DFT-HSE06 run on monoclinic GdY₃Sc₄O₁₂ (gadolinium yttrium scandium oxide) [No. 6] finished: harmonic average of the effective mass of holes over crystal directions = 0.965 mₑ, highest spin magnetic moment among all atomic sites = 6.928 μ_B, energy relative to the composition-weighted average of GdScO₃ and YScO₃ in their Pnma forms = 0.588 meV per atom
DFT-HSE06 run on NaAuO2 [Cmcm], Co substituting for Au, 1 in 8 (remark: doubtful: it includes the strain energy of another functional's geometry) finished: ΔE_sub = -3.1 eV
DFT (LDA) run on hexagonal Au₂Ga₂Sb (gold gallium antimonide) [No. 194], neutral antimony-on-gold antisite (Sb_Au), pure-element reservoirs, 30-atom supercell (remark: doubtful: it includes the strain energy of another functional's geometry) finished: defect formation enthalpy ΔHf = 0.6 eV
DFT-PBEsol run on orthorhombic Ca₂CdO₃ (calcium cadmium oxide) [No. 71], (001) surface, 20.0-Å-thick slab finished: surface formation energy = 1.5 J m⁻²
MACE-MPA-0 (machine-learned potential) run on tetragonal Mg-Ir-Zn compound Mg₄IrZn [No. 140], substitutional cobalt on the iridium site (Co_Ir), 1/8 substitution finished: ΔE_sub = 1.5 eV
rVV10 run on 1T-Ta₂CS₂ [No. 164], ultrathin sheet, 2 ML finished: N(E) within ~0.2 eV of EF = 0.289 states/eV per atom
DFT-PBEsol run on tetragonal Sr-Ta-Ir-Al compound SrTaIr₂Al [No. 119] finished: lowest zone-center optical phonon frequency (negative if imaginary) = 116.7 cm^-1
DFT (LDA) run on monoclinic GaInAsSb (010) [No. 8], 10.8-Å-thick slab (remark: doubtful: it includes the strain energy of another functional's geometry) finished: surface formation energy = 0.6 J m⁻²
optB86b-vdW run on Ba2Mg4AgAuSi2 [Amm2] (remark: doubtful: it includes the strain energy of another functional's geometry) finished: formation energy per atom = -0.4 eV per atom
PET-OMat-S (machine-learned potential) run on YNp3Sb4 [Pm-3m] finished: K0 = 55 GPa
DFT-r2SCAN run on orthorhombic HfMoO₄ (hafnium molybdenum oxide) [No. 65] finished: lattice constant a = 6.700 Å, lattice parameter b = 6.714 Å, length of lattice vector c = 3.210 Å, density = 7.784 g/cm3, average distance from each atom to its closest neighbor = 2.039 Å, minimum atomic pair distance r_min = 2.023 Å
DFT-r2SCAN run on PdAg2F6 [P-31m], neutral Pd-on-Ag antisite, 27-atom cell finished: net spin magnetic moment per cell = 1 μ_B, highest spin magnetic moment among all atomic sites = 1.293 μ_B
r2SCAN+SOC run on trigonal Nb₃TiC₂P₂ (112̄0) [No. 156], 4.9-Å-thick slab (remark: doubtful: it includes the strain energy of another functional's geometry) finished: surface formation energy = 2.5 J m⁻²
PET-MAD-S 1.6 (machine-learned potential) run on In2Te3 [R-3c] finished: average volume per atom = 33 Å3/atom; vs expt.: In2Te3 (F-43m): volume = 35.18 Å³/atom (diffraction)
DFT-PBEsol run on cubic Cs₂UBr₆ (cesium uranium bromide) [No. 225], (111) surface, 19.1-Å-thick slab finished: highest spin magnetic moment among all atomic sites = 1.926 μ_B
PBEsol+DMFT run on tetragonal Ba₂Nb₅O₉ (barium niobium oxide) [No. 123] finished: highest long-lived on-site d-electron moment in the paramagnetic (PM) phase = 0.152 μ_B, largest instantaneous d-electron local moment = 1.551 μ_B